compound & space group & case & experiment & functional & V/N [A^3/atom] \\
\hline
MgPdTe & No. 216 & - & - & PET-OMat-S (machine-learned potential) & 22.0 \\
hexagonal WC & P-6m2 & +1.5% biaxial strain in the (11-20) plane & unstrained WC (P-6m2): volume = 10.38 Å³/atom (diffraction) & PET-MAD-S 1.6 (machine-learned potential) & 10.7 \\
RbCrSe$_{2}$ & No. 160 & - & - & MACE-MPA-0 (machine-learned potential) & 25.3 \\
SrNi$_{2}$Cd & No. 166 & - & - & r2SCAN & 21.4 \\
Cr$_{4}$Ru & No. 87 & under biaxial strain of -2% in the (001) plane & - & HSE06 & 11.3 \\
La$_{2}$BiAs & No. 166 & - & - & r2SCAN & 33.1 \\
CdHg$_{4}$S$_{5}$ & No. 44 & - & - & PBEsol & 25.2 \\
Nb$_{4}$Au$_{3}$ & No. 191 & - & - & PBEsol & 17.4 \\
CuAl$_{2}$SbSe$_{2}$ & No. 119 & - & - & r2SCAN & 24.1 \\
Ca$_{2}$Rh$_{3}$Co$_{2}$B$_{4}$ & No. 69 & - & - & r²SCAN+rVV10 & 12.5 \\
BeZn$_{3}$STe$_{3}$ & No. 160 & - & - & r2SCAN & 24.8 \\
Ta$_{2}$Ru & No. 139 & - & - & WC & 16.3 \\